{"formula": "SnMgTiTe4", "case": "neutral point defect V_{Ti} in a sheet, supercell size: 28 atoms", "xc": "DFT-PBE", "remark": "doubtful", "electron work function [eV]": 5.0}
{"formula": "(100)-oriented theta-Al2Cu surface", "case": "6.0 Å thick film", "xc": "PBEsol+D3(BJ)", "electron work function [eV]": 4.6}
{"formula": "(110)-oriented RuIr surface", "sg": "#123", "case": "5.7 Å thick film", "xc": "DFT-PBEsol", "electron work function [eV]": 5.3}
{"formula": "(110)-oriented CoNiSi2 surface", "sg": "#25", "case": "6.5 Å thick film", "xc": "DFT-PBEsol", "electron work function [eV]": 4.9}
{"formula": "manganese (Mn)", "sg": "#225", "case": "(110) slab, 13.5 Å thick film", "expt.": "Mn (I-43m): work function = 3.95 eV (approximate, photoelectric threshold)", "xc": "DFT (LDA)", "remark": "doubtful", "electron work function [eV]": 4.7}
{"formula": "3R-niobium disulfide", "case": "free-standing 2D crystal, 3-layer-thick film", "xc": "PBE+D3(BJ)", "electron work function [eV]": 6.1}
{"formula": "(100)-oriented Ca6AuMg surface", "sg": "#12", "case": "17.7 Å thick film", "xc": "DFT-PBE", "electron work function [eV]": 2.7}
{"formula": "ordered Zr0.5Ti0.5Se1.5Te0.5", "sg": "#6", "case": "free-standing 2D crystal, 2-layer-thick film", "xc": "PBE+D3(BJ)", "remark": "doubtful", "electron work function [eV]": 5.0}
{"formula": "WP", "sg": "P-6m2", "case": "(11-20) surface, 6.4 Å film", "xc": "revPBE", "electron work function [eV]": 4.3}
{"formula": "TiSSe", "sg": "#156", "case": "free-standing 2D crystal, 2-layer-thick film", "xc": "DFT (LDA)", "electron work function [eV]": 5.8}
{"formula": "GST124 (GeSb2Te4)", "sg": "#166", "case": "(10-11) slab, 11.0 Å thick film", "xc": "DFT-r2SCAN", "electron work function [eV]": 4.9}
{"formula": "(110)-oriented NbBi surface", "sg": "#109", "case": "6.8 Å thick film", "xc": "AM05", "electron work function [eV]": 3.8}
{"formula": "Si3C2Sn", "sg": "P3m1", "case": "(11-20) surface, 3.5 Å film", "xc": "DFT-PBE", "electron work function [eV]": 4.4}
{"formula": "(001)-oriented rocksalt titanium nitride surface", "sg": "#225", "case": "4.2 Å thick film", "expt.": "TiN (Fm-3m): work function = 3.74 eV", "xc": "DFT-PBEsol", "electron work function [eV]": 2.6}
{"formula": "RuAl", "case": "(110) film, about 8 Å thick, with Ta for the outermost Al", "xc": "DFT-r2SCAN", "electron work function [eV]": 5.0}
{"formula": "rock-salt HfC", "sg": "Fm-3m", "case": "(001) surface, 11.6 Å film", "expt.": "HfC (Fm-3m): work function = 4.63 eV", "xc": "DFT (LDA)", "electron work function [eV]": 4.5}
{"formula": "Co2AlSi2", "sg": "P-3m1", "case": "(11-20) surface, 5.8 Å film", "xc": "DFT-PBEsol", "electron work function [eV]": 4.9}
{"formula": "Ta2NbC3", "sg": "P-3m1", "case": "(10-10) surface, 10.8 Å film", "xc": "DFT-PBE", "electron work function [eV]": 4.3}
{"formula": "(010)-oriented Ni3Te2 surface", "sg": "#11", "case": "11.5 Å thick film", "xc": "WC", "electron work function [eV]": 4.5}
{"formula": "PdPb2", "sg": "I4/mcm", "case": "(101) surface, 11.1 Å film", "xc": "DFT-r2SCAN", "electron work function [eV]": 4.0}
{"formula": "TaWS4", "case": "neutral point defect V_{W} in a sheet, supercell size: 36 atoms", "xc": "DFT (LDA)", "electron work function [eV]": 6.1}
{"formula": "WTe2", "sg": "Pmn21", "case": "sheet, 2 layers", "expt.": "WTe2 (Pmn21): work function = 4.9 eV ((001) face, laser ARPES)", "xc": "DFT (LDA)", "electron work function [eV]": 4.7}
{"formula": "MnP-type PdSi", "sg": "Pnma", "case": "(001) surface, 12.2 Å film", "xc": "DFT-PBEsol", "electron work function [eV]": 4.6}
{"formula": "(111)-oriented L12 TiZn3 surface", "sg": "#221", "case": "13.4 Å thick film", "xc": "optB86b-vdW", "electron work function [eV]": 4.1}
{"formula": "(001)-oriented PdNi5 surface", "sg": "#10", "case": "6.1 Å thick film", "xc": "DFT-PBEsol", "electron work function [eV]": 5.2}
{"formula": "(010)-oriented ordered Ta0.5Nb0.5N surface", "sg": "#25", "case": "4.4 Å thick film", "xc": "DFT-PBEsol", "electron work function [eV]": 4.0}
{"formula": "(010)-oriented HfTaNbC3 surface", "sg": "#44", "case": "9.0 Å thick film", "xc": "DFT-PBEsol", "electron work function [eV]": 3.5}
{"formula": "(11-20)-oriented AgIn surface", "sg": "#156", "case": "7.8 Å thick film", "xc": "rSCAN", "electron work function [eV]": 4.1}
{"formula": "(0001)-oriented InC surface", "sg": "#194", "case": "5.0 Å thick film", "xc": "revPBE+D3(BJ)", "electron work function [eV]": 4.3}
{"formula": "iron platinum (FePt)", "case": "(110)-oriented film, approximately 8 Å thick, with Ni on the outermost Fe sites", "xc": "vdW-DF-cx", "electron work function [eV]": 5.0}
{"formula": "In", "case": "(001) film, about 11 Å thick, with Sn for the outermost In", "xc": "DFT-PBE", "electron work function [eV]": 4.1}
{"formula": "lithium tetrabromoaluminate (LiAlBr4)", "sg": "#65", "case": "(100) slab, 4.2 Å thick film", "xc": "PW91", "electron work function [eV]": 6.0}